When AgNO3 (Pbca) is measured, the density is 4.352 g/cm³ (292 K). When silver nitrate (AgNO$_{3}$) [R3m] is calculated with r2SCAN meta-GGA, the unit-cell parameter a is 5.089 Å, the c-axis lattice parameter is 8.119 Å, the ρ$_{calc}$ is 4.647 g cm⁻³ and the average nearest-neighbour interatomic distance is 1.533 Å. We ran SevenNet-l3i5 (machine-learned potential) on CdCu$_{2}$O$_{3}$ [P3m1] and found that its average volume per atom is 13.4 Å³ per atom. When ordered Hf$_{0.5}$Zr$_{0.25}$Ti$_{0.25}$Si [Pm] ((010) in-plane biaxial strain of +1.6%) is calculated with PET-OMAD-S (machine-learned potential), the energy relative to the unstrained structure is 6.217 meV/atom and the half-trace of the in-plane stress tensor (compression negative) is 3.678 GPa. When Sc$_{3}$In$_{2}$AlN$_{6}$ [P3m1] is calculated with CHGNet 0.3.0+D3(BJ) (machine-learned potential), the average volume per atom is 11.1 Å³ per atom. When Ti2Nb3VN6 [Cm] is calculated with DFT (PBE), the magnetization M is 0.03 μB per atom. When B$_{3}$Al$_{2}$P$_{3}$As$_{2}$ [Imm2] is calculated with HSE06 hybrid DFT, the calculated E$_{gap}$ is 0.90 eV. When a 2D form of bismuth selenide (Bi$_{2}$Se$_{3}$) is calculated with r2SCAN meta-GGA, the valence band maximum below the vacuum level is 5.83 eV. When Ag2GaAlS4 [I-4] is calculated with DFT (PBEsol), the unit-cell parameter a is 5.641 Å, the c-axis lattice parameter is 10.47 Å, the ρ$_{calc}$ is 4.395 g cm⁻³, the average nearest-neighbour interatomic distance is 2.328 Å, the shortest bond length from Ag to its first coordination sphere is 2.504 Å and the first-shell Ag bond distance (max.) is 2.506 Å. In experiments on BaTiO3 (P4mm) at ambient pressure, the volume is 12.81 Å³/atom (298 K, diffraction). We ran PET-OMat-S (machine-learned potential) on tetragonal barium titanate [P4mm] (at a pressure of 7.5 GPa) and found that its average volume per atom is 12.7 Å³ per atom. We ran PBE+D3(BJ) on Re2SSeTe2 [P3m1] and found that its ρ$_{calc}$ is 9.989 g cm⁻³, its average nearest-neighbour interatomic distance is 2.542 Å, its unit-cell parameter a is 3.272 Å, its c-axis lattice parameter is 13.25 Å and its average Re-site bond length (6 nearest neighbors) is 2.599 Å. We ran DFT (PBE) on SrCaTiFeO$_{6}$ [F-43m] and found that its ρ$_{calc}$ is 4.825 g cm⁻³, its average nearest-neighbour interatomic distance is 2.054 Å, its unit-cell parameter a is 7.667 Å and its average Ti-site bond length (6 nearest neighbors) is 1.952 Å. We ran DFT (PBE) on ordered Hf$_{0.5}$Zr$_{0.5}$O$_{2}$ [Pmmn] and found that its unit-cell parameter a is 3.608 Å, its cell length b is 3.608 Å, its c-axis lattice parameter is 10.49 Å, its ρ$_{calc}$ is 8.113 g cm⁻³, its average nearest-neighbour interatomic distance is 2.076 Å and its minimum distance from Zr to any other atom is 2.075 Å. When perovskite-type rubidium niobate [Amm2] is calculated with PW91, the calculated lowest direct bandgap is 3.055 eV. When CoPt [Pm-3m] is calculated with SevenNet-l3i5 (machine-learned potential) (remark: doubtful: the cell is unstable against strain in DFT), the C11 is 153.1 GPa, the C12 is 234.0 GPa and the C44 is 152.9 GPa. When Ti2CdSi [Pmmm] (+5.4% shear strain between [010] and [100]) is calculated with r2SCAN meta-GGA, the density of electronic states g(E) within roughly 0.2 eV on either side of the Fermi level is 0.794 states/eV per atom, the Fermi velocity averaged over the Fermi surface is 2.538 10⁵ m/s, the energy relative to the unstrained structure is 12.73 meV/atom and the shear stress component is 4.665 GPa. We ran LAK on Sn$_{2}$PbSi$_{5}$ [Pm] ((001) in-plane biaxial strain of +1.2%) and found that its calculated E$_{gap}$ is 0.17 eV. When InSbSe3 [Immm] is calculated with DFT (PBEsol), the density of electronic states g(E) within roughly 0.2 eV on either side of the Fermi level is 0.354 states/eV per atom. We ran r2SCAN meta-GGA on FeSi-type RuGe and found that its average volume per atom is 14.3 Å³ per atom. When ordered Mg$_{0.4}$Zn$_{0.6}$O [Cm] ((001) in-plane biaxial strain of -1.2%) is calculated with r2SCAN meta-GGA, the unit-cell parameter a is 10.54 Å, the cell length b is 3.194 Å, the c-axis lattice parameter is 7.910 Å, the ρ$_{calc}$ is 4.597 g cm⁻³, the average nearest-neighbour interatomic distance is 1.961 Å and the shortest bond length from O to its first coordination sphere is 1.952 Å. When hexagonal close-packed yttrium ((0001) in-plane biaxial strain of -1.2%) is calculated with PET-OMat-S (machine-learned potential) (remark: without LO-TO splitting), the maximum zone-center phonon frequency (no LO-TO splitting) is 134 cm-1. We ran EAM (force field) on TiFe3Co2 [Cmmm] and found that its min. optical phonon freq. at Γ (imag. as negative) is 73.49 cm-1. When Y$_{3}$Sc$_{4}$N$_{7}$ [R-3m] (R-3m atomic arrangement with 43% mixed pairs) is calculated with TPSS (remark: doubtful: it includes the strain energy of another functional's geometry), the formation enthalpy is -1.89 eV per atom. When Zr4CSb4 [I4/mmm] is calculated with SCAN, the density of electronic states g(E) within roughly 0.2 eV on either side of the Fermi level is 0.692 states/eV per atom. When HfVO$_{4}$ [P2$_{1}$] is calculated with r2SCAN meta-GGA (remark: doubtful: so small a gap may close between the k-points), the calculated E$_{gap}$ is 0.10 eV.